| Formula | Symmetry | Case | Theory | Result | measured |
|---|---|---|---|---|---|
| orthorhombic HfNb$_2$Pd$_{15}$Si$_3$ | Cmmm, No. 65 | ε_[010] = -0.8%, uniaxial | r2SCAN meta-GGA | lattice parameter along the a axis 5.599 Å; b 16.68 Å; length of lattice vector c 6.894 Å; mass density 10.55 g/cm3; mean NN distance 2.540 Å; min. Si–1NN distance 2.444 Å | - |
| C9H8INO2S | P-1 | at 3 GPa | r²SCAN+D3(BJ) | lattice parameter along the a axis 4.019 Å; b 8.782 Å; length of lattice vector c 13.01 Å; mass density 2.374 g/cm3; mean NN distance 1.241 Å; min. H–1NN distance 1.084 Å | C9H8INO2S (P-1): a = 4.313, b = 9.435, c = 13.821 Å (298 K, on the paper's own axes) |
| rhombohedral MgAlGaHfO$_6$ | R3, No. 146 | - | r2SCAN meta-GGA | lattice parameter along the a axis 5.079 Å; length of lattice vector c 13.54 Å; mass density 6.512 g/cm3; mean NN distance 1.930 Å | - |
| monoclinic CoNi$_4$Cu$_3$ | P2/m, No. 10 | - | DFT (PBEsol) | lattice parameter along the a axis 4.298 Å; b 2.459 Å; length of lattice vector c 8.110 Å; mass density 9.383 g/cm3; mean NN distance 2.444 Å; β (conventional cell) 90.28 ° | - |
| triclinic Pd$_2$Au$_8$InSn | P$\bar{1}$, No. 2 | -0.75% isotropic strain within the (001) plane | r2SCAN meta-GGA | lattice parameter along the a axis 5.211 Å; b 6.267 Å; length of lattice vector c 7.123 Å; mass density 15.82 g/cm3; mean NN distance 2.809 Å; min. Sn–1NN distance 2.800 Å | - |
| ScGaAl2N4 | Cmmm | at 6 GPa | HSE06 hybrid DFT | lattice parameter along the a axis 5.899 Å; b 8.345 Å; length of lattice vector c 2.974 Å; mass density 5.096 g/cm3; mean NN distance 2.069 Å; avg. NN distance at the Ga site (6 neighbors) 2.055 Å | - |
| 1T-VTe$_2$ | - | ε_[0001] = +0.5%, uniaxial | rev-vdW-DF2 | lattice parameter along the a axis 3.613 Å; length of lattice vector c 6.583 Å; mass density 6.832 g/cm3; mean NN distance 2.695 Å; min. Te–1NN distance 2.695 Å; d$_{max}$ from Te to its first coordination shell 2.695 Å | unstrained VTe2 (CdI2 type, P-3m1): a = 3.689, c = 6.405 Å |
| orthorhombic AgSn$_2$Se$_3$ | Immm, No. 71 | +1% isotropic strain within the (001) plane | r2SCAN meta-GGA | lattice parameter along the a axis 4.175 Å; b 5.814 Å; length of lattice vector c 12.19 Å; mass density 6.532 g/cm3; mean NN distance 2.902 Å; min. Sn–1NN distance 2.907 Å | - |
| rhombohedral CaGe$_2$P$_2$ | R$\bar{3}$m, No. 166 | -1.6% isotropic strain within the (0001) plane | r2SCAN meta-GGA | lattice parameter along the a axis 3.759 Å; length of lattice vector c 24.85 Å; mass density 4.051 g/cm3; mean NN distance 2.556 Å; min. Ca–1NN distance 2.896 Å; d$_{max}$ from Ca to its first coordination shell 2.896 Å | - |
| rhombohedral B$_5$P$_2$Bi$_2$Sb | R3m, No. 160 | - | r2SCAN meta-GGA | lattice parameter along the a axis 3.586 Å; length of lattice vector c 44.12 Å; mass density 6.646 g/cm3; mean NN distance 2.095 Å; min. Bi–1NN distance 2.266 Å; d$_{max}$ from Bi to its first coordination shell 2.392 Å | - |
| trigonal Ga$_4$Al$_2$As$_3$Sb$_3$ | P3m1, No. 156 | +3% isotropic strain within the (0001) plane | r2SCAN meta-GGA | lattice parameter along the a axis 4.310 Å; length of lattice vector c 20.25 Å; mass density 4.706 g/cm3; mean NN distance 2.546 Å; min. Ga–1NN distance 2.457 Å; d$_{max}$ from Ga to its first coordination shell 2.658 Å | - |
| tetragonal TaP | I4$_1$md, No. 109 | - | r2SCAN meta-GGA | lattice parameter along the a axis 3.322 Å; length of lattice vector c 11.42 Å; mass density 11.16 g/cm3; mean NN distance 2.527 Å; min. P–1NN distance 2.527 Å; d$_{max}$ from P to its first coordination shell 2.535 Å | a = 3.319, c = 11.341 Å (NbAs type), density 11.1 g/cm³ (given as specific gravity) |